- GeSiSb2As2 in Pbam: HSE06 computed direct gap Eg^dir 1.52 eV, computed band gap with SOC 1.24 eV
- lutetium pyrosilicate in P21/c: HSE06 computed direct gap Eg^dir 6.71 eV, computed band gap with SOC 6.69 eV [observed: Lu2Si2O7 (C2/m): optical gap 7.15 eV (10 K, exciton peak in synchrotron VUV luminescence excitation)]
- bismuth phosphate in P21/m: r2SCAN+D4 computed direct gap Eg^dir 4.78 eV
- Ga2Y4O9 in P21/c: HSE06 computed direct gap Eg^dir 5.36 eV, ρ 5.06 g/cm³, E_compound − E_competing phases 21 meV atom⁻¹
- TiZr3Ba8Se2S14 in Cmmm: HSE06 computed direct gap Eg^dir 1.01 eV, computed band gap with SOC 1.01 eV
- CuGaAlO6P in Cc: HSE06 computed direct gap Eg^dir 3.63 eV, computed band gap with SOC 3.62 eV, ρ 2.59 g/cm³, E_compound − E_competing phases 38 meV atom⁻¹
- GaMg3AgTe5 in C222: HSE06 computed direct gap Eg^dir 1.86 eV, computed band gap with SOC 1.60 eV
- GaSi4H3Se in P21/m: HSE06 computed direct gap Eg^dir 2.49 eV
- BeSi2CN2 in Cm: HSE06 computed direct gap Eg^dir 3.75 eV, ρ 3.26 g/cm³, E_compound − E_competing phases 49 meV atom⁻¹
- Er2TeSe2 in Immm: HSE06 (remark: 4f levels left out) computed direct gap Eg^dir 2.59 eV, computed band gap with SOC 1.85 eV
- GeSi4 in P41212: HSE06 computed direct gap Eg^dir 2.33 eV, computed band gap with SOC 1.84 eV [observed: Si0.8Ge0.2 (alloy, amorphous): optical gap 1.62 eV (film, hydrogenated (a-Si1-xGex:H), glow discharge)]
- BaSe3S4 in P-1: HSE06 computed direct gap Eg^dir 2.20 eV